We ran DFT-r2SCAN on the 197Au Mössbauer effect in tetragonal Rh₂AuBi₂ (P4/mbm) and found that its ΔEQ(Au) is 2.08 mm/s, its principal EFG component Vzz at the Au site is 19.6 ×10²¹ V/m² and its ηQ(Au) is 0.00.
When monoclinic LiAuF₄ (C2/c) is calculated with DFT-r2SCAN, the principal EFG component Vzz at the Li site is 0.041 ×10²¹ V/m², the principal EFG component Vzz at the Au site is -22.3 ×10²¹ V/m² and the ηQ(Au) is 0.22.
We ran DFT-r2SCAN on MoPdPt (Pmmn) and found that its principal EFG component Vzz at the Pt site is -4.10 ×10²¹ V/m² and its ηQ(Pt) is 0.86.
We ran r2SCAN+rVV10 with HSE06 band edges on a cesium lead chloride (100) (Pm3̄m)/zinc telluride (110) (F4̄3m) stack (remark: this method missed its lab check) and found that its CBO (film − the substrate) is -1.11 eV.
When monoclinic YCoGa (C2/m) is calculated with r2SCAN + spin-orbit coupling, the MAE/V is 0.10 MJ/m³ and the magnetic anisotropy energy (MAE) is 0.036 meV per magnetic atom.
We ran DFT-HSE06 on a substitutional Al impurity at the Zr site in monoclinic Zr₂SeS₃ (C2/m) (4i site at (0.25, 0, 0.12)) (remark: further charges may be stable) and found that its (0/-1) defect level above the top of the valence band is 0.10 eV and its (0/-1) defect level below the bottom of the conduction band is 1.24 eV.
As measured, Cu2MgSiS4 (Pmn21) has an optical gap of 3.2 eV (at an unstated temperature, by diffuse reflectance). When wurtzite-stannite Cu₂MgSiS₄ (at the r2SCAN geometry) is calculated with G0W0 from r2SCAN, the calculated bandgap energy is 3.22 eV.
When Rb3Sb2Br9 (P-3m1) is calculated with revTPSS, the formation energy is -1.20 eV/atom.